Computed values

wurtzite-derived MgGeN2, (100)-plane biaxial strain: +2% by LDA -> mean atomic volume 11.8 Å³ per atom
marcasite-type RuSb2, (001)-plane biaxial strain: +1.2% by PBE (remark: doubtful: the gap is so narrow that the bands may be crossed or inverted) -> calculated direct gap Eg,dir 0.483 eV; vs experiment: unstrained RuSb2 (orthorhombic marcasite-type, Pnnm): smallest direct gap = 0.79 eV (single crystal, along c, infrared reflectivity)